DFT results

Hf2ZrSn2Se10 (P-3m1), +2% biaxial strain in the (0001) plane; HSE06+D3; strain along the (0001) plane normal -0.969 %
BaCaAg2As2 (#164); PET-OMat-S (machine-learned potential); B0 49 GPa
Ag8CuSb3 (#156); DFT-r2SCAN; mean atomic volume 19.8 Å³ per atom
In2Ga2B4AsP7 (#1), P1 ordering, 17% unlike pairs; DFT-HSE06 (remark: doubtful: a label or description may not fit the structure that was computed); ΔHf -0.17 eV per atom
MnS (R-3m); DFT-PBEsol; mean atomic volume 15.9 Å³ per atom; vs experimental value: MnS (F-43m): volume 21.95 Å³/atom (diffraction)
Ni2CuSn (#38), same cell size and shape as Ni2AgSn; DFT-r2SCAN; average nearest-neighbor distance ⟨dNN⟩ 2.615 Å; average Cu-site bond length (12 nearest neighbors) 2.742 Å
AlBi3Mo4N12 (#5); DFT-r2SCAN; mean atomic volume 14.6 Å³ per atom
Cd2Al2Te4Se (#164); MS-PBEl; CBM effective mass 0.31 mₑ
LaBiSc2O6 (#31); MACE-MPA-0 (machine-learned potential); isotropic shear modulus μ (Hill approximation) 70.10 GPa; isotropic Young's modulus in the Voigt–Reuss–Hill (VRH) scheme 181.6 GPa; highest Γ-point phonon frequency of the simulation cell 609.2 1/cm; νH 0.295; vL (polycrystal) 6.079 km s⁻¹; transverse acoustic velocity vT in polycrystalline form 3.278 km s⁻¹
Mo3Pt2Cu3 (#155); optB88-vdW (remark: doubtful: it includes the strain energy of another functional's geometry); ΔHf 0.10 eV per atom
Sr2ZnPBi (#11); MACE-MPA-0 (machine-learned potential); wavenumber of the lowest-lying optical phonon at the Brillouin zone centre (negative if imaginary) 37.58 1/cm
hexagonal PtSn; DFT-r2SCAN; B0 146 GPa
MoZn5 (#189); DFT-HSE06; second-order elastic constant C33 217.9 GPa; second-order elastic constant C44 64.23 GPa; νH 0.316; vL (polycrystal) 4.559 km s⁻¹; transverse acoustic velocity vT in polycrystalline form 2.364 km s⁻¹; elastic Debye temperature θD 321.9 K
Cd3Be2Se4Te (R3m); DFT-PBEsol; B0 54 GPa
Ca2RuO4 (Cmce), at 8 GPa; MN15-L; net spin moment 0.29 μB/atom
Nb3MoC4 (#166); DFT-r2SCAN; calculated Eg 0.00 eV
Ga7AlTe8 (P3m1); rVV10 (remark: doubtful: the gap is so narrow that the bands may be crossed or inverted); calculated Eg 0.03 eV
PuZn2 (#227); LDA (VWN); net spin moment 1.78 μB/atom
Ag2NiAu (P4/mmm), at 3 GPa; DFT (LDA); mean magnitude of the group velocity on the Fermi surface 5.006 10⁵ m/s
ZnS (#156), biaxially strained by -2.4% in the (11-20) plane, cell otherwise fixed; DFT-r2SCAN; directionally averaged hole effective mass (harmonic mean) 0.443 mₑ; ΔE vs. the undeformed cell 14.20 meV per atom; mean in-plane stress σ∥ (positive = tensile) -4.902 GPa; vs experimental value: unstrained ZnS (phase not stated): hole mass 0.57 m_e (average weighted mass)
Sn5SSe3Te (I4mm), at 0.5 GPa; DFT-HSE06; calculated Eg (direct) 0.231 eV
TaAg3 (#225); DFT-r2SCAN; electronic density of states near the Fermi level (within about 0.2 eV) 0.414 states/eV per atom; mean magnitude of the group velocity on the Fermi surface 4.647 10⁵ m/s; isotropic shear modulus μ (Hill approximation) 31.75 GPa; isotropic Young's modulus in the Voigt–Reuss–Hill (VRH) scheme 89.04 GPa; νH 0.402
Ir4Bi4TeS3 (#146); revPBE0; strong optical absorption onset E_onset at 10 μm⁻¹ 2.358 eV; reflectivity at 589 nm 42.90 %; real refractive index (589 nm) 4.796; extinction coefficient κ (λ = 589 nm) 0.022; real refractive index (193 nm) 1.988; extinction coefficient κ (λ = 193 nm) 2.813
Ti2Te (P63/mmc); PET-OMat-S (machine-learned potential); isotropic shear modulus μ (Hill approximation) 48.95 GPa; isotropic Young's modulus in the Voigt–Reuss–Hill (VRH) scheme 123.6 GPa; second-order elastic constant C11 123.8 GPa; second-order elastic constant C12 52.24 GPa; second-order elastic constant C13 64.46 GPa; second-order elastic constant C33 193.9 GPa